First-principles data

TaWMo2 (Imm2), (010) surface plane, 9.0-Å-thick slab | r2SCAN+SOC | N(E) within ~0.2 eV of EF 0.654 states/eV per atom
ordered SrMg0.5Zn0.5, thin (110)-oriented layer, roughly 8 Å in thickness, outermost Mg sites occupied by In | DFT (LDA) (remark: doubtful) | N(E) within ~0.2 eV of EF 0.951 states/eV per atom
Y3Sc2InN6 (C2/m), (100) surface plane, 5.0-Å-thick slab | HSE12 | calculated smallest direct gap 0.427 eV
ZnIn2SnAs4 (I-42m), Ga substituting for Zn, 1 in 4 | DFT (LDA) (remark: doubtful: it includes the strain energy of another functional's geometry) | substitutional energy 0.14 eV
Ti3Pd3GeSi2 (Imm2) | hybrid DFT (HSE06) | optical transition energy (median) 3.049 eV
B3 BeTe, point defect Rh_Be, site fraction 1/27 | DFT (PBEsol) (remark: doubtful: the moment doesn't fit the electron count, so bands are partly filled on this k-mesh) | total spin magnetic moment of the cell 1.25 μ_B | largest local magnetic moment (spin contribution) 0.525 μ_B
Ag3AuSe2 (I4_132) | optB88-vdW (remark: doubtful: it includes the strain energy of another functional's geometry) | enthalpy of formation -0.07 eV/atom [measured: formation enthalpy -77.17 kJ/mol, or -0.1333 eV/atom (powder, 298.15 K, EMF of solid-state galvanic cells)]
CsCl-type YIn, point defect Hf_Y, site fraction 1/16 | DFT (r2SCAN) | substitutional energy 1.45 eV
Ru2RhAl3 (P-3m1), (10-10) surface plane, 18.2-Å-thick slab | PET-OMat-S (machine-learned potential) | surface energy γ 2.50 J/m2
Zr5Ge3O (P-31m), Pb substituting for Zr (8-fold site), 1 in 30 | DFT (r2SCAN) | N(E) within ~0.4 eV of EF 0.453 states/eV per atom
CaMg2Zn9 (C2/m), point defect V_Mg[0], 36-atom host supercell, chemical potentials taken from the elemental phases | DFT (LDA) (remark: doubtful: it includes the strain energy of another functional's geometry) | ΔEf 1.40 eV
PbCd2STe2 (P3m1), (11-20) surface plane, 11.7-Å-thick slab | DFT (PBEsol) | surface energy γ 0.22 J/m2
BaPt3 (R-3m), (11-20) surface, 4.5 Å film | hybrid DFT (HSE06) | N(E) within ~0.2 eV of EF 0.404 states/eV per atom
LaHf2Ir2 (I4/mmm), (100) surface plane, 8.9-Å-thick slab | vdW-DF | E_vac − EF 3.05 eV
Nb2MoN3 (P-6m2), point defect Mo_Nb[0] (site 2 of 3), 48-atom simulation cell | DFT (r2SCAN) | average outward breathing displacement of the defect's nearest neighbours -0.023 Å | maximum host-atom displacement 0.024 Å
ScAuIn (P-62m), (10-10) surface plane, 17.6-Å-thick slab | DFT (r2SCAN) | surface energy γ 1.41 J/m2
TiCo4Au (F-43m) | DFT (r2SCAN) (remark: doubtful) | calculated energy band gap 0.00 eV
BaScAuSe3 (P21/m), (010) surface, 4.1 Å film | HISS | calculated smallest direct gap 2.905 eV
BaSe2O5 (C2/c), point defect V_O[0] (site 1 of 3), 32-atom simulation cell | HSE06+D3(BJ) | calculated max. energy gap near EF 2.591 eV | calculated E_LUMO − E_HOMO 2.591 eV
NiGaF6 (R-3), (10-10) surface, 5.6 Å film | DFT (PBEsol) | ionization energy 8.79 eV
ordered Cd0.2Zn0.8S (Imm2) | PET-OMAD-S (machine-learned potential) | enthalpy of formation -0.78 eV/atom
AuAlSe2 (C2/m) | hybrid DFT (HSE06) | average volume per atom 23.0 A^3/atom
NbW3Al2N6 (P1), neutral C interstitial, 36-atom cell | DFT (r2SCAN) | N(E) within ~0.4 eV of EF 0.265 states/eV per atom
K2SrSnCl6 (R3), point defect Ba_K (site 2 of 2), site fraction 1/6 | AM05 | total spin magnetic moment of the cell 1 μ_B | largest local magnetic moment (spin contribution) 0.750 μ_B